monoclinic SnPtS3Se [Pm, No. 6]
functional: vdW-DF-cx
hole mass (harmonic mean over directions): 0.576 m_e

rhombohedral Ca2N [R-3m, No. 166]
functional: PET-OMAD-S (machine-learned potential)
remark: doubtful: it includes the strain energy of another functional's geometry
formation energy: -0.9 eV per atom

tetragonal Ta4Ru2NiPdSn4 [I-4, No. 82]
functional: HSEsol
calculated band gap: 0.8 eV

monoclinic WOF4 [C2/c, No. 15]
functional: r²SCAN+rVV10
volume: 14 Å³ per atom
experiment: WOF4 (C2/m): volume 14.86 Å³/atom (diffraction)